Compound & Symmetry & Case & Functional & Remark & Result & measured \\
\hline
Ag$_{2}$CdGeS$_{4}$ & I$\bar{4}$2m & - & HSE06 & - & computed band gap 1.71 eV & Ag2CdGeS4 (Pna21): optical gap = 2.32 eV (at an unstated temperature, by diffuse reflectance spectroscopy) \\
NiP & Cmcm & - & MS2 & - & mean Fermi velocity 6.852 10⁵ m/s & - \\
PdAuZn & I4mm & - & optB88-vdW & - & density of states within about 0.2 eV of the Fermi level 0.309 states/eV per atom; mean Fermi velocity 8.626 10⁵ m/s; Drude plasma energy (mean over directions) 6.785 eV; Drude plasma energy (in the basal plane) 6.450 eV; Drude plasma energy (along c) 7.409 eV; resistivity times mean free path, ρλ (mean over directions) 10.90 10⁻¹⁶ Ω m² & - \\
RuPt$_{2}$Al$_{4}$ & R$\bar{3}$m & uniaxial strain ∥ [0001]: +1% & PBEsol & - & volume 15.1 Å³ per atom & - \\
Ag$_{2}$NbAsO$_{6}$ & P$\bar{1}$ & - & PBEsol & - & energy of formation -1.39 eV per atom & - \\
BiNbO$_{4}$ & C2/c & - & r2SCAN+D3(BJ)-ATM & - & mean electron mass 1.17 electron masses & - \\
TiAg3 & P63/mmc & +2% biaxial strain in the (0001) plane & r2SCAN & doubtful & energy relative to the unstrained cell 8.113 meV/atom; mean in-plane stress, positive in tension 3.345 GPa & - \\
La$_{2}$HfO$_{5}$ & Cmcm & - & HSE06 & - & computed band gap 5.08 eV & - \\